Calculated properties

SevenNet-l3i5+D3(BJ) (machine-learned potential) run on Ba2ZrTiO6 (Pmm2) finished: volume = 14.2 Å³ per atom
MACE-MPA-0 (machine-learned potential) run on Ga2AlPAs2 (C2) finished: volume = 22.6 Å³ per atom
DFT-PBEsol run on SbSe2 (C2/c) finished: volume = 27.6 Å³ per atom
DFT-PBE run on tetragonal CuCa2O2Cl2 (I4/mmm) finished: volume = 16.6 Å³ per atom [expt.: volume 15.99 Å³/atom (diffraction)]
SevenNet-0 (machine-learned potential) run on 4H-SiC, +1.5% equibiaxial strain in (0001) finished: volume = 10.7 Å³ per atom [expt.: unstrained SiC (24-layer polytype, R3m): volume 10.37 Å³/atom (diffraction)]
DFT-PBE run on monoclinic AlInB2N4 (Pm), +2% equibiaxial strain in (010) finished: volume = 10.8 Å³ per atom
PET-OMat-S+D3(BJ) (machine-learned potential) run on HgZn7Te8 (Pm) finished: volume = 29.0 Å³ per atom
GFN1-xTB (tight binding) run on ZrSi5C6 (P3m1) finished: volume = 12.2 Å³ per atom
SevenNet-l3i5 (machine-learned potential) run on monoclinic GeSi2O6 (C2), +1% equibiaxial strain in (001) finished: volume = 13.9 Å³ per atom
DFT-PBEsol run on orthorhombic WNbC2 (Pmm2) finished: volume = 10.8 Å³ per atom
optB88-vdW run on 3R-NbSe2 (R3m), -4.5% biaxial strain in the (0001) plane finished: volume = 21.4 Å³ per atom [expt.: unstrained NbSe2 (R3m): volume 21.62 Å³/atom (diffraction)]
MACE-MPA-0+D3(BJ) (machine-learned potential) run on In2SeS (P3m1) finished: volume = 28.7 Å³ per atom
optB88-vdW run on rhombohedral InAg (R-3m) finished: volume = 21.7 Å³ per atom
MEAM (force field) run on orthorhombic Cu3Co7 (Amm2), uniaxially strained by -2% along [010] finished: volume = 11.3 Å³ per atom
optB86b-vdW run on Ti3W3Al2C4 (P3m1) finished: volume = 12.2 Å³ per atom
PET-MAD-S 1.6 (machine-learned potential) run on Hf3ZrO8 (P-4m2), -1% biaxial strain in the (100) plane finished: volume = 11.0 Å³ per atom
PBE+D3(BJ) run on monoclinic Al2InBN4 (Cm) finished: volume = 10.3 Å³ per atom
MACE-MPA-0 (machine-learned potential) run on orthorhombic Zr4CN3 (Cmmm), +1.5% equibiaxial strain in (001) finished: volume = 12.6 Å³ per atom
vdW-DF run on monoclinic SiSI2 (C2/m) finished: volume = 35.1 Å³ per atom
DFT-PBE run on rhombohedral Mg2PBr (R3m) finished: volume = 28.4 Å³ per atom
DFT-PBE run on rhombohedral Cu5Ge2 (R-3m), -2.4% equibiaxial strain in (0001) finished: volume = 13.7 Å³ per atom
Stillinger-Weber (force field) run on trigonal Zn6SeS2Te3 (P31m) finished: volume = 24.7 Å³ per atom
AM05 run on rhombohedral ordered Ta0.8Nb0.2C (R-3m), uniaxially strained by -3% along [0001] finished: volume = 10.8 Å³ per atom
DFT (LDA) run on cubic NaH (Fm-3m), uniaxially strained by -2.4% along [001] finished: volume = 12.8 Å³ per atom [expt.: unstrained NaH (Fm-3m): volume 14.53 Å³/atom (diffraction)]